First-principles data

AuCuCs2F8 (No. 71); r²SCAN; mean atomic volume: 17.9 Å³ per atom
InAg2 (No. 139); r²SCAN; mean atomic volume: 19.1 Å³ per atom
Am2NpO6 (No. 164); r²SCAN; mean atomic volume: 13.1 Å³ per atom
FeY2Ge4 (No. 38); r²SCAN; mean atomic volume: 19.7 Å³ per atom
Ca2AsO4Cl (No. 57); r²SCAN; mean atomic volume: 15.4 Å³ per atom; vs expt.: volume = 15.52 Å³/atom (diffraction)
Rb2HgIn2I6 (P-1); r2SCAN+rVV10; mean atomic volume: 41.2 Å³ per atom
AgNaPo (No. 129); r2SCAN+rVV10; mean atomic volume: 26.7 Å³ per atom
AuTlK2Cl6 (No. 2); r2SCAN+rVV10; mean atomic volume: 28.0 Å³ per atom
Co2MgBaF8 (No. 2); r2SCAN+U; mean atomic volume: 14.1 Å³ per atom
Au3AgY (No. 11); r²SCAN; mean atomic volume: 19.4 Å³ per atom
C16H16N2O5Zn (No. 2); r2SCAN+rVV10; mean atomic volume: 9.5 Å³ per atom
Mo2PbCaO8 (No. 164); r²SCAN; mean atomic volume: 17.9 Å³ per atom
SnW2O8 (P2/c); r²SCAN; mean atomic volume: 12.3 Å³ per atom
AlMo4Te4Se4 (F-43m); r²SCAN; mean atomic volume: 23.9 Å³ per atom
NbV2Al (Fm-3m); r²SCAN; mean atomic volume: 15.5 Å³ per atom
YMnCl6 (C2); r2SCAN+U+rVV10; mean atomic volume: 26.1 Å³ per atom
Be2Mn (No. 194); r²SCAN; mean atomic volume: 9.3 Å³ per atom
K3EuSi2O7 (P63/mmc); r²SCAN; mean atomic volume: 16.2 Å³ per atom
Be2YRbF8 (No. 12); r²SCAN; mean atomic volume: 16.2 Å³ per atom
ScRhPtCu (F-43m); r²SCAN; mean atomic volume: 14.9 Å³ per atom
MgZrAu2 (Fm-3m); r²SCAN; mean atomic volume: 18.7 Å³ per atom
FeAgCsF6 (No. 62); r2SCAN+U; mean atomic volume: 16.3 Å³ per atom; vs expt.: volume = 16.27 Å³/atom (diffraction)
BaCdSiSe4 (Ama2); r2SCAN+rVV10; mean atomic volume: 29.1 Å³ per atom
MgAl(HPO4)(PO4)·2H2O (No. 4); r²SCAN; mean atomic volume: 9.9 Å³ per atom